Computed values

[PET-OMat-S (machine-learned potential)] B1 indium mononitride, with the lattice vectors of ZrN: longitudinal speed of sound in a polycrystal = 6.416 km/s, transverse speed of sound in a polycrystal = 3.547 km/s, elastic Debye temperature = 512.0 K; vs experiment: unstrained InN (P63mc): Debye temperature 660 K (298 K)
[EAM (force field)] AlMo6Pt (space group Pm-3, cubic): longitudinal speed of sound in a polycrystal = 6.014 km/s, transverse speed of sound in a polycrystal = 3.183 km/s, elastic Debye temperature = 418.4 K
[SevenNet-0 (machine-learned potential)] IrLi3N (space group Pm-3m, cubic): longitudinal speed of sound in a polycrystal = 3.083 km/s, transverse speed of sound in a polycrystal = 1.705 km/s, elastic Debye temperature = 250.2 K
[rev-vdW-DF2] 6H-carborundum (space group P63mc, hexagonal): longitudinal speed of sound in a polycrystal = 12.08 km/s, transverse speed of sound in a polycrystal = 7.669 km/s, elastic Debye temperature = 1149 K; vs experiment: longitudinal speed of sound 13260 m/s (6H, 300 K), Debye temperature 1200 K (6H, 300 K); SiC (phase not stated): transverse speed of sound 7.52 km/s (ceramic, 293 K, sintered)
[DFT (r2SCAN)] AgZn (space group R-3m, rhombohedral): longitudinal speed of sound in a polycrystal = 3.918 km/s, transverse speed of sound in a polycrystal = 1.723 km/s, elastic Debye temperature = 230.7 K; vs experiment: AgZn (Pm-3m): Debye temperature 217.1 K (polycrystal, calorimetric, adiabatic calorimetry)
[PET-OMAD-S (machine-learned potential)] Cr3Si-type triniobium aluminide: longitudinal speed of sound in a polycrystal = 5.160 km/s, transverse speed of sound in a polycrystal = 2.448 km/s, elastic Debye temperature = 318.7 K; vs experiment: longitudinal speed of sound 5.76 km/s (polycrystal, 300 K), Debye temperature 290 K
[PET-MAD-S 1.6 (machine-learned potential)] PdSnTi (space group F-43m, cubic), with the lattice vectors of HfPdSn: longitudinal speed of sound in a polycrystal = 4.549 km/s, transverse speed of sound in a polycrystal = 2.495 km/s, elastic Debye temperature = 300.1 K
[r2SCAN+rVV10] CdSe (space group Fm-3m): longitudinal speed of sound in a polycrystal = 4.141 km/s, transverse speed of sound in a polycrystal = 2.211 km/s, elastic Debye temperature = 259.5 K; vs experiment: CdSe (P63mc): longitudinal speed of sound 3.86 km/s (300 K), transverse speed of sound 1.59 km/s, Debye temperature 180 K
[DFT-PBE] In3N4Y (space group Pm-3m, cubic): longitudinal speed of sound in a polycrystal = 6.120 km/s, transverse speed of sound in a polycrystal = 3.574 km/s, elastic Debye temperature = 494.8 K
[CHGNet 0.3.0 (machine-learned potential)] BaZrO3 (space group Pm-3m), on the lattice of BaMoO3: longitudinal speed of sound in a polycrystal = 7.187 km/s, transverse speed of sound in a polycrystal = 3.556 km/s, elastic Debye temperature = 489.1 K; vs experiment: unstrained BaZrO3 (Pm-3m): Debye temperature 544 K (from elastic constants, ultrasonic pulse echo)
[PET-OMat-S (machine-learned potential)] BaCaMn2O6 (space group Fm-3m, cubic) (remark: not the ground state): longitudinal speed of sound in a polycrystal = 6.533 km/s, transverse speed of sound in a polycrystal = 3.937 km/s, elastic Debye temperature = 566.2 K
[CHGNet 0.3.0 (machine-learned potential)] Ti (space group Fm-3m): longitudinal speed of sound in a polycrystal = 4.473 km/s, transverse speed of sound in a polycrystal = 1.150 km/s, elastic Debye temperature = 150.7 K; vs experiment: Ti (P63/mmc): longitudinal speed of sound 6070 m/s (298 K); Ti (phase not stated): transverse speed of sound 3125 m/s (polycrystal, 293 K, isotropic, unbounded solid), Debye temperature 420 K (calorimetric, from low-temperature heat capacity)
[EAM (force field)] B2 MoW: longitudinal speed of sound in a polycrystal = 5.723 km/s, transverse speed of sound in a polycrystal = 3.067 km/s, elastic Debye temperature = 405.5 K
[SevenNet-0 (machine-learned potential)] cubic titanium trialuminide: longitudinal speed of sound in a polycrystal = 5.675 km/s, transverse speed of sound in a polycrystal = 1.717 km/s, elastic Debye temperature = 232.3 K; vs experiment: TiAl3 (I4/mmm): Debye temperature 681 K (single crystal, 295 K, from elastic constants, ultrasonic velocities)
[SevenNet-l3i5 (machine-learned potential)] FeIr3 (space group Pm-3m, cubic): longitudinal speed of sound in a polycrystal = 4.987 km/s, transverse speed of sound in a polycrystal = 2.713 km/s, elastic Debye temperature = 375.6 K
[PET-OMat-S (machine-learned potential)] Fe3Sb (space group Pm-3m): longitudinal speed of sound in a polycrystal = 4.321 km/s, transverse speed of sound in a polycrystal = 2.427 km/s, elastic Debye temperature = 336.4 K
[CHGNet 0.3.0 (machine-learned potential)] δ-TaN (space group Fm-3m): longitudinal speed of sound in a polycrystal = 4.547 km/s, transverse speed of sound in a polycrystal = 0.824 km/s, elastic Debye temperature = 126.7 K
[MEAM (force field)] B20 AlPt: longitudinal speed of sound in a polycrystal = 5.006 km/s, transverse speed of sound in a polycrystal = 2.412 km/s, elastic Debye temperature = 331.1 K
[PET-OMAD-S (machine-learned potential)] B1 yttrium monosulphide: longitudinal speed of sound in a polycrystal = 5.519 km/s, transverse speed of sound in a polycrystal = 2.870 km/s, elastic Debye temperature = 350.5 K; vs experiment: longitudinal speed of sound 5.79 km/s (from the elastic constants, on a single crystal), transverse speed of sound 3.18 km/s (from the elastic constants, on a single crystal), Debye temperature 387 K (NaCl structure, from elastic constants)
[PET-MAD-S 1.6 (machine-learned potential)] Ba2LaO6Ta (space group Fm-3m, cubic): longitudinal speed of sound in a polycrystal = 5.247 km/s, transverse speed of sound in a polycrystal = 2.719 km/s, elastic Debye temperature = 357.0 K
[MACE-MPA-0 (machine-learned potential)] Ba2O6PbTi (space group Fm-3m, cubic): longitudinal speed of sound in a polycrystal = 5.662 km/s, transverse speed of sound in a polycrystal = 3.197 km/s, elastic Debye temperature = 432.9 K
[EAM (force field)] L12 Ni3Ti (space group Pm-3m, cubic): longitudinal speed of sound in a polycrystal = 5.386 km/s, transverse speed of sound in a polycrystal = 2.807 km/s, elastic Debye temperature = 406.2 K
[GFN1-xTB (tight binding)] palladium (Pd) (space group Fm-3m, cubic): longitudinal speed of sound in a polycrystal = 3.793 km/s, transverse speed of sound in a polycrystal = 0.871 km/s, elastic Debye temperature = 118.0 K; vs experiment: longitudinal speed of sound 4.64 km/s (cubic, 0 K), transverse speed of sound 1900 m/s (fcc), Debye temperature 275 K
[MACE-MPA-0 (machine-learned potential)] Mg4HfSiO8 (space group F-43m): longitudinal speed of sound in a polycrystal = 7.133 km/s, transverse speed of sound in a polycrystal = 3.807 km/s, elastic Debye temperature = 572.5 K